{"formula": "chromium(III) fluoride (CrF₃)", "sg": "R3̄", "xc": "r²SCAN+U+rVV10", "effective mass of electrons [m0]": 6.30}
{"formula": "Ir₆RuMg", "sg": "P4/mmm", "xc": "r²SCAN", "N(E_F) [per eV per atom]": 0.68}
{"formula": "SnTi₂ZrC", "sg": "P4/mmm", "xc": "r²SCAN", "DOS at E_F with SOC [per eV per atom]": 0.36}
{"formula": "V2Mn3Ge2", "sg": "R3m", "xc": "r²SCAN", "Ge 4p orbital occupancy per atom": 3.5, "germanium 4p band centre (filled states only, Fermi level at zero) [eV]": -3.60}
{"formula": "GaKPo₂", "sg": "I4/mcm", "xc": "r²SCAN+rVV10 shifted to the HSE06 gap", "theoretical blueshift of the absorption onset from the bandgap [eV]": 1.01, "direct absorption onset at α = 10 μm⁻¹ [eV]": 2.19, "589 nm absorption coefficient due to k-conserving transitions [per μm]": 5.1, "ideal solar conversion efficiency of a 0.5 micron thick PV cell without phonon-assisted absorption [%]": 9.4}
{"formula": "TaAg₂RbCl₈", "sg": "P1̄", "xc": "r²SCAN+rVV10", "mean Rb Bader volume [Å3]": 27.0, "mean Ag Bader volume [Å3]": 21.2, "mean Ta Bader volume [Å3]": 10.8, "mean Cl Bader volume [Å3]": 28.1}
{"formula": "NbFePt4", "sg": "C2/m", "xc": "r²SCAN", "slope of ln(magnetic moment) vs. ln(volume)": 0.63, "bulk modulus B [GPa]": 243}
{"formula": "Sr₅Ba₄", "sg": "I4/mmm", "xc": "r²SCAN", "E_form [eV/atom]": 0.01}
{"formula": "C₆H₄N₂O₂S₃", "sg": "P2₁/c", "xc": "r²SCAN+rVV10", "mean atomic volume [Å3/atom]": 12.4, "experiment": "volume = 12.87 Å³/atom (100 K, diffraction)"}
{"formula": "Zn₂Ir₂La", "sg": "P4/mmm", "xc": "r²SCAN", "elastic constant C11 [GPa]": 194, "elastic constant C12 [GPa]": 57.7, "elastic constant C13 [GPa]": 117, "elastic constant C33 [GPa]": 242, "elastic constant C44 [GPa]": 20.1, "elastic constant C66 [GPa]": 25.1}
{"formula": "KCdVCl6", "sg": "Cc", "xc": "r²SCAN+U+rVV10 shifted to the HSE06 gap", "zero-frequency electronic refractive index": 1.74, "electronic contribution to the dielectric constant": 3.03, "index of refraction at 589 nm": 1.78, "Δn(λ → ∞)": 0.028, "double refraction for 589 nm light": 0.032, "Abbe value": 28}
{"formula": "manganese distannide (MnSn₂)", "sg": "I4/mcm", "xc": "r²SCAN", "E_form [eV/atom]": 0.03, "experiment": "MnSn2 (tetragonal, I4/mcm): formation enthalpy = -27.4 kJ/mol, or -0.0947 eV/atom (298 K)"}